Compound & Space group & Case & Functional & Calculated bandgap energy [eV] & lab value \\
\hline
LaSF & P4/nmm & -0.5% biaxial strain in the (001) plane & hybrid DFT (HSE06) & 2.15 & unstrained LaSF (P4/nmm): band gap 2.8 eV (optical absorption edge) \\
SnGe3Te4 & Pmmm & at 2 GPa & B3LYP & 0.55 & - \\
Ti₄Pt₅Pd & No. 123 & - & DFT (r2SCAN) & 0.00 & - \\
RbTaP₂O₈ & No. 12 & - & hybrid DFT (HSE06) & 5.03 & - \\
TiPt₄Cu & No. 216 & fixed TiCo₄Cu cell & DFT-LDA & 0.00 & - \\
SnMoSe4 & Cm & - & DFT (r2SCAN) & 0.00 & - \\
NbSe₂ & No. 186 & uniaxially strained by +1% along [112̄0] & rev-vdW-DF2 & 0.00 & unstrained NbSe2 (P63/mmc): band gap 0 eV (a metal, no gap) \\
LiAuF₂ & No. 166 & - & mBEEF & 1.16 & - \\